At the HSE06 level, indium monobismuthide (InBi) (space group No. 187) (+1% strain applied along the [0001] axis) (remark: doubtful: it relaxed to a cell whose proportions differ from the given one's by over 8%) shows a calculated bandgap energy of 0.00 eV.
At the HSE06 level, Ru3Co2 (space group I4/mmm) (+2.4% uniaxial strain along [001]) shows a calculated bandgap energy of 0.00 eV.
At the optB86b-vdW level, Kr (space group Fm-3m) shows a calculated bandgap energy of 7.18 eV. Measurements on Kr (solid, Fm-3m) find a band gap of 11.7 eV (20 K, optical absorption).
At the r2SCAN level, Pd$_7$Cu (space group No. 139) shows a calculated bandgap energy of 0.00 eV.
At the evGW0@r2SCAN level, CdTiO3 (space group Pnma) (+1.6% uniaxial strain along [001]) shows a calculated bandgap energy of 3.87 eV. Experiment gives unstrained CdTiO3 (Pnma) a band gap of 2.8 eV (powder, diffuse reflectance).
At the HSE06 level, Fe2Co2Si (space group R-3m) (on the lattice of Fe2Co2Al) shows a calculated bandgap energy of 0.00 eV.
At the HSE06 level, Li$_2$C$_2$N$_2$SeS (space group No. 1) (P1 configuration, 67% heteroatomic pairs) shows a calculated bandgap energy of 5.36 eV.
At the sX-LDA level, Bi$_3$SbO$_2$S$_4$ (space group No. 8) shows a calculated bandgap energy of 1.67 eV.
At the r2SCAN level, AgIn3 (space group Pmmn) shows a calculated bandgap energy of 0.00 eV.
According to HSE06, CsB$_3$S$_5$ (space group No. 1) (+1.5% strain applied along the [100] axis) has a calculated bandgap energy of 3.54 eV.
According to MS0, ZrNbSn2Te8 (space group Pm) has a calculated bandgap energy of 0.00 eV.
At the HSE06 level, Sc2BiS (space group R-3m) shows a calculated bandgap energy of 0.00 eV.
According to HSE06, Ta$_3$Zr$_2$Fe$_2$ (space group No. 12) ((001)-plane biaxial strain: +1.2%) has a calculated bandgap energy of 0.00 eV.
At the HSE06+D3(BJ) level, C$_{22}$H$_{12}$N$_2$O$_2$S (space group No. 2) shows a calculated bandgap energy of 1.56 eV.
According to DD-RSH-CAM, InAl$_3$PAs$_3$ (space group No. 25) (-2.4% [001] uniaxial strain, lateral dimensions fixed) has a calculated bandgap energy of 1.98 eV.
According to LDA, Ca2MgRh2 (space group Immm) has a calculated bandgap energy of 0.00 eV.